DFT results

When Zn2SnGeO6 (space group R3) (at 4 GPa) is calculated with HSE06, the theoretical band gap Eg is 3.84 eV.

When Ni₁₁Ge₂Te₄ (space group P4mm) (at 4 GPa) is calculated with rVV10, the theoretical band gap Eg is 0.00 eV.

In experiments on AlSb (phase not stated) at ambient pressure, the band gap is 1.6 eV (indirect, conduction minimum at X). When wurtzite AlSb (space group P63mc) (at 0.5 GPa) is calculated with GW (G0W0 from PBE), the theoretical band gap Eg is 1.59 eV.

We ran PBEsol on HfNi₄Sn (space group F-43m) (+2% biaxial strain in the (001) plane, other dimensions held) and found that its theoretical band gap Eg is 0.00 eV.

We ran PBEsol on Co₂NiGe₆ (space group P-3m1) (at 6 GPa) and found that its theoretical band gap Eg is 0.00 eV.

When CaMg₂Sb₂ (space group P-3m1) is calculated with GW (G0W0 from PBE), the theoretical band gap Eg is 1.43 eV.

We ran r²SCAN on LiAlHf₂O₆ (space group Pmm2) (on the lattice of LiAlTi2O6) and found that its theoretical band gap Eg is 3.40 eV.

When Hg₃S₂Se (space group P3m1) (at 2 GPa) is calculated with PBE, the theoretical band gap Eg is 0.00 eV.

When MgSn₅O₆ (space group P4mm) (+1.6% biaxial strain in the (001) plane, other dimensions held) is calculated with MS2, the theoretical band gap Eg is 0.60 eV.

We ran HSE06@PBE on Cd2SSe (space group P3m1) (-3% biaxial strain in the (0001) plane) and found that its theoretical band gap Eg is 1.51 eV.

We ran PBE+SOC on Ag2CuIn (space group P3m1) (at 5 GPa) and found that its theoretical band gap Eg is 0.00 eV.

We ran HSE06@PBE on calcium carbonate (CaCO₃) (space group P321) and found that its theoretical band gap Eg is 7.13 eV.

When GeSi₃ (space group P3m1) (-1% biaxial strain in the (10-10) plane) is calculated with PBEsol0, the theoretical band gap Eg is 1.51 eV.

When YSc2N3 (space group I4/mmm) (+2.4% biaxial strain in the (001) plane) is calculated with HSEsol, the theoretical band gap Eg is 0.95 eV.

When CdI2-type magnesium diiodide (space group P-3m1) (-1.6% biaxial strain in the (0001) plane) is calculated with LDA, the theoretical band gap Eg is 3.35 eV.

We ran PBEsol on Li₂SrNb₂O₇ (space group Cmcm) (-1.5% uniaxial strain along [010]) and found that its theoretical band gap Eg is 1.79 eV.

When unstrained CdS (P63mc) is measured, the band gap is 2.42 eV. When wurtzite cadmium monosulfide (space group P6₃mc) (+1.5% biaxial strain in the (0001) plane) is calculated with PBE+D3, the theoretical band gap Eg is 1.04 eV.

We ran HSE06@PBE on Ge₃Sn₃N₈ (space group P-6) (+2.4% biaxial strain in the (0001) plane, other dimensions held) and found that its theoretical band gap Eg is 1.29 eV.

We ran rev-vdW-DF2 on lithium metaarsenite (LiAsO₂) (space group P4mm) and found that its theoretical band gap Eg is 1.33 eV.

We ran GLLB-SC on Cd₃MgSe₃Te (space group P3m1) (+1.5% uniaxial strain along [11-20], other dimensions held) and found that its theoretical band gap Eg is 1.53 eV.

When In₂GaSb₃ (space group P3m1) is calculated with B3PW91 (remark: doubtful: the step to a band edge, which was taken from another method's bands, may not hold here), the theoretical band gap Eg is 0.45 eV.

We ran LDA on CrCo₃Tl₂Se₄ (space group P-4m2) (remark: doubtful) and found that its theoretical band gap Eg is 0.00 eV.

We ran r²SCAN on a nanosheet of cobaltous bromide (CoBr₂) (on the lattice of CoCl2) and found that its theoretical band gap Eg is 1.06 eV.

In experiments on PbCl2 (orthorhombic, Pnma), the band gap is 4.86 eV (5 K, from n=1 and n=2 excitons, assumed hydrogenic, exciton series). When plumbous chloride (PbCl₂) (space group Cmce) is calculated with PBE, the theoretical band gap Eg is 2.88 eV.